Within DFT (r2SCAN), Sn substituting for Ga in GaAs [P-3m1] (1 in 18) is found to have an average DOS within approximately ±0.4 eV of the Fermi level of 0.431 states/eV per atom.
Sb substituting for Pd in K2PdBr4 [P4/mmm] (12.5% Sb) was studied in HSE03 (remark: doubtful), where its calculated widest DOS gap near the Fermi level EF equals 1.107 eV. Measurements on undoped K2PdBr4 (P4/mmm) find an optical gap of 1.82 eV (single crystal, 8 K, optical absorption).
the (001) MnP-type PdSi surface (thickness t = 12.1 Å) was studied in DFT-PBEsol (remark: doubtful: it includes the strain energy of another functional's geometry), where its surface energy equals 1.8 J m-2.
Within PET-OMAD-S+D3(BJ) (machine-learned potential), the (0001) β-Ge₃N₄ surface [P6₃/m] (thickness t = 6.2 Å) is found to have a surface energy of 2.3 J m-2.